DFT results

LaPt2Si [R-3m], [11-20] axis strained uniaxially by -1%
functional: PBEsol
volume: 20 Å³ per atom

ZrHf3O8 [C222], under biaxial strain of -1% in the (010) plane
functional: PET-OMat-S+D3(BJ) (machine-learned potential)
volume: 14 Å³ per atom

GaAl2As2Sb [P3m1]
functional: r2SCAN
remark: without LO-TO splitting
highest zone-center phonon: 374 cm⁻¹

GeSb [Fm-3m], +3% biaxial strain in the (001) plane
functional: r2SCAN
volume: 25 Å³ per atom

RbOH [P21/m], under biaxial strain of +0.8% in the (001) plane
functional: PBE
volume: 18 Å³ per atom

TaVSe5 [I4mm], under 6 GPa pressure
functional: PET-OMAD-S (machine-learned potential)
volume: 23 Å³ per atom

ZnMn2O4 [I41/a]
functional: PBEsol
remark: not the ground state
magnetic moment: 1.1 μB per atom

TaNbFe4In2 [R-3m], +2.4% biaxial strain in the (0001) plane
functional: PBE
volume: 15 Å³ per atom

ZrSi4C5 [R3m]
functional: PBE
formation energy: -0.1 eV per atom

tetragonal BaTiO3 [P4mm], at 2.5 GPa
functional: rigid-ion Morse (force field)
remark: doubtful; without LO-TO splitting
highest zone-center phonon: 656 cm⁻¹
experiment: BaTiO3 (tetragonal perovskite, P4mm) at ambient pressure: highest zone-centre phonon 520 cm⁻¹ (powder, 300 K, Raman spectroscopy)

InAl3N4 [Pm], (001) biaxial strain, ε_∥ = +4.5%, ε_⊥ = 0
functional: PBE
hole mass (harmonic mean over directions): 0.633 m_e
energy relative to the unstrained cell: 55.21 meV/atom
mean in-plane stress, positive in tension: 15.26 GPa

CaSrTi2O6 [Pmm2]
functional: r2SCAN
theoretical smallest direct gap: 2.710 eV